First-principles data

mBEEF gives the (11-20) surface of SrNiSi2 in R3m (3.9 Å film) a workfunction of 3.50 eV.

HSE06 predicts that the (11-20) surface of LaYZn2In2 in P-3m1 (4.6 Å film) has a workfunction of 3.66 eV.

HSE06 gives a (110)-oriented surface of tetragonal iron disilicide (5.7 Å film) a workfunction of 4.94 eV. In the lab, FeSi2 (Cmce) shows a work function of 4.7 eV (film, ultraviolet photoelectron spectroscopy).

HSE06 predicts that a (10-10)-oriented surface of Ti2Rh3Cu in #164 (3.7 Å film) has a workfunction of 4.13 eV.

TM gives the (010) surface of Y3Au2Ge4 in C2/m (8.7 Å film) a workfunction of 3.73 eV.

GAM gives a (110)-oriented surface of Mg3HfNi4 in #123 (6.5 Å film) a workfunction of 3.95 eV.

HSE03 gives a sheet of VPdTe4 in Cm (2 layers) (remark: doubtful: this k-mesh is coarse for a metal) a workfunction of 4.76 eV.

HSE06 predicts that the (100) surface of Cd2SeTe in P4/nmm (6.2 Å film) (remark: doubtful: this k-mesh is coarse for a metal) has a workfunction of 4.87 eV.